DFT results

A15 Nb3Ir, (001) in-plane biaxial strain of -2.4% | DFT (r2SCAN) | ΔE vs. the undeformed cell: 33.54 meV/atom | avg. in-plane stress (+ = tension): -13.23 GPa
tetradymite-type Bi2SeTe2 in R-3m | DFT (r2SCAN) (remark: doubtful: it includes the strain energy of another functional's geometry) | E_form: -0.34 eV atom⁻¹; vs experimental value: formation enthalpy -112 kJ/mol
GeSi2N4 in P2_1/m, (001) in-plane biaxial strain of +3% | GFN1-xTB (tight binding) | directional harmonic mean hole mass ⟨1/m_h*⟩⁻¹: 2.122 m_0 | ΔE vs. the undeformed cell: 19.38 meV/atom | avg. in-plane stress (+ = tension): 8.511 GPa
ScIn3O6 (scandium indium oxide) in R3 | DFT-PBEsol (remark: doubtful) | directional harmonic mean hole mass ⟨1/m_h*⟩⁻¹: 1.942 m_0
c-HfO2, under 8 GPa pressure | DFT-PBEsol (remark: without LO-TO splitting) | highest phonon wavenumber at q = 0 (without LO–TO splitting): 612 cm-1; vs experimental value: HfO2 (P21/c) at ambient pressure: highest zone-centre phonon 773 cm⁻¹ (Raman scattering)
MgPbHfTiO6 in F-43m | PBEsol+U | V/N: 12.6 Å3/atom
Ti2TaCo3 intermetallic in Cm, -2.4% [001] uniaxial strain | DFT (r2SCAN) | unit-cell parameter a: 11.33 Å | cell length b: 3.739 Å | c lattice constant: 7.548 Å | mass per unit volume: 9.423 g/cm3 | average nearest-neighbor distance: 2.447 Å | shortest Co–X distance (X in the first shell): 2.361 Å
TaNbCo4 intermetallic in P-3m1, (0001) in-plane biaxial strain of -1% | DFT-PBE | (0001) out-of-plane strain: 0.776 %
TiO2-II | DFT-PBEsol | directional harmonic mean hole mass ⟨1/m_h*⟩⁻¹: 1.466 m_0; vs experimental value: TiO2 (anatase, I41/amd): hole mass 0.8 m_e
AlB3N4 in R3m, at 4.5 GPa | DFT-PBE | V/N: 7.0 Å3/atom
VTa2NbC4 in Pmm2, -2.25% uniaxial strain along [100] | DFT (LDA) | ΔE vs. the undeformed cell: 8.561 meV/atom | tension-positive uniaxial stress: -11.71 GPa
Co2Ag3Cu intermetallic in P2/m | EAM (force field) (remark: without LO-TO splitting) | highest phonon wavenumber at q = 0 (without LO–TO splitting): 229 cm-1